Calculated properties

formula & space group & measured & theory & cell volume per atom [A^3/atom] \\
\hline
Sr₂Bi₂O₅ & Pnma & - & PBE+D3 & 18.9 \\
chalcopyrite zinc germanium arsenide & - & volume = 22.40 Å³/atom (diffraction) & rVV10 & 24.0 \\
CsCl-type HfRu & - & volume = 16.90 Å³/atom (diffraction) & r2SCAN+D3 & 16.7 \\
praseodymium arsenide & Fm-3m & volume = 26.96 Å³/atom (diffraction) & rev-vdW-DF2 & 27.7 \\